DFT results

SrIn2As2 (P63/mmc) by revPBE+D3 → elastic modulus C33 88.1 GPa, elastic modulus C44 27.0 GPa, elastic modulus C66 31.6 GPa
carbon (Fd-3m) by r2SCAN+D3 → elastic modulus C33 1120 GPa, elastic modulus C44 595 GPa, elastic modulus C66 595 GPa [measured: C44 = 576 GPa (diamond, 300 K)]
delta′-LiAl3 by r2SCAN+D4 → elastic modulus C33 150 GPa, elastic modulus C44 47.3 GPa, elastic modulus C66 47.3 GPa
perovskite neodymium scandate by RPBE → elastic modulus C33 260 GPa, elastic modulus C44 78.5 GPa, elastic modulus C66 93.1 GPa
sillenite Bi12GeO20 by revTPSS → elastic modulus C33 124 GPa, elastic modulus C44 26.5 GPa, elastic modulus C66 26.5 GPa [measured: C44 = 25.5 GPa (cubic, single crystal)]
palladium cobaltate delafossite by PBE → elastic modulus C33 504 GPa, elastic modulus C44 58.4 GPa, elastic modulus C66 94.3 GPa
CaCu5-type lanthanum pentanickel by RPBE → elastic modulus C33 238 GPa, elastic modulus C44 57.9 GPa, elastic modulus C66 44.4 GPa [measured: C33 = 230 GPa (hexagonal), C44 = 59.9 GPa (hexagonal)]
tiemannite (mercury selenide) by vdW-DF-cx → elastic modulus C33 57.2 GPa, elastic modulus C44 19.0 GPa, elastic modulus C66 19.0 GPa [measured: C44 = 22 GPa (at 300 K, by pulse-echo sound-velocity measurements)]